ordered CuI0.75Br0.25 (P-43m, cubic) was studied in PBEsol, where its mass density equals 5.897 g/cc, its mean nearest-neighbour distance equals 2.505 Å, its length of lattice vector a equals 5.860 Å, its average distance from Br to its 4 nearest neighbors equals 2.472 Å and its average distance from I to its 4 nearest neighbors equals 2.560 Å.
TaVC2 (P-3m1) was studied in PBEsol, where its mass density equals 10.24 g/cc, its mean nearest-neighbour distance equals 2.158 Å, its length of lattice vector a equals 3.009 Å, its lattice parameter c equals 5.294 Å and its ⟨d⟩ from the Ta site to its 6 NNs equals 2.238 Å.
Within PBEsol, β-PdCu is found to have a mass density of 10.86 g/cc, a mean nearest-neighbour distance of 2.565 Å, a length of lattice vector a of 2.962 Å and a ⟨d⟩ from the Cu site to its 8 NNs of 2.565 Å. Experiment gives it a = 2.995 Å (CsCl type (B2)).
ε-zirconium dihydride (I4/mmm, tetragonal) was studied in PBEsol, where its mass density equals 5.781 g/cc, its mean nearest-neighbour distance equals 2.065 Å, its length of lattice vector a equals 3.515 Å, its lattice parameter c equals 4.337 Å and its ⟨d⟩ from the Zr site to its 8 NNs equals 2.065 Å. As measured, it has a density of 5.61 g/cm³ (fct) and a = 3.522, c = 4.449 Å (body-centred tetragonal, powder, X-ray diffraction).
CoCuAl3 (P3m1, trigonal) was studied in PBEsol, where its mass density equals 4.888 g/cc, its mean nearest-neighbour distance equals 2.409 Å, its length of lattice vector a equals 4.038 Å, its lattice parameter c equals 4.893 Å and its ⟨d⟩ from the Co site to its 11 NNs equals 2.529 Å.
Within r2SCAN, HfVNbN3 (I4mm, tetragonal) is found to have a mass density of 9.536 g/cc, a mean nearest-neighbour distance of 2.107 Å, a length of lattice vector a of 3.083 Å, a lattice parameter c of 13.35 Å and a ⟨d⟩ from the V site to its 6 NNs of 2.208 Å.
Within PBEsol, BN (boron nitride) (F-43m, cubic) (biaxial ε∥ = +3%, (001) plane) is found to have a mass density of 3.356 g/cc, a mean nearest-neighbour distance of 1.586 Å, a min. B–1NN distance of 1.586 Å, a d_max from B to its first coordination shell of 1.586 Å and a strain perpendicular to the (001) plane of -1.401 %. When unstrained BN (cubic (β), F-43m) is measured, the density is 3480 kg/m³.
YScB4 (Pmmm, orthorhombic) was studied in PBEsol, where its mass density equals 4.507 g/cc, its mean nearest-neighbour distance equals 2.073 Å, its average distance from Y to its 12 nearest neighbors equals 2.627 Å and its average distance from Sc to its 12 nearest neighbors equals 2.584 Å.